Calculated properties

Crystal & Space group & Method & Remark & Formation energy from the elements [eV per atom] & observed \\
\hline
rhombohedral YNaOS & R$\bar{3}$m, #166 & GGA-PBEsol & - & -2.35 & - \\
trigonal La$_{3}$SbBi$_{2}$ & P$\bar{3}$m1, #164 & GGA-PBEsol & - & -1.13 & - \\
3R-molybdenum ditelluride & - & HSE & doubtful: it includes the strain energy of another functional's geometry & -0.33 & MoTe2 (P21/m): formation enthalpy -84 kJ/mol (powder, 298.15 K, quoted from O'Hare and Hope) \\
orthorhombic Al$_{4}$GaP$_{3}$Se$_{3}$ & Pmm2, #25 & rSCAN & - & -0.83 & - \\
Co2Al2Ge & P-3m1 & RPA@PBEsol & doubtful: it includes the strain energy of another functional's geometry & -0.33 & - \\
trigonal In$_{3}$NPAs & P3m1, #156 & r²SCAN & - & -0.09 & - \\
orthorhombic TiNb$_{2}$Sb & Ama2, #40 & DFT-LDA & doubtful: it includes the strain energy of another functional's geometry & -0.35 & - \\
tetragonal Ni$_{6}$SnAs & P4/mmm, #123 & r²SCAN & - & -0.13 & - \\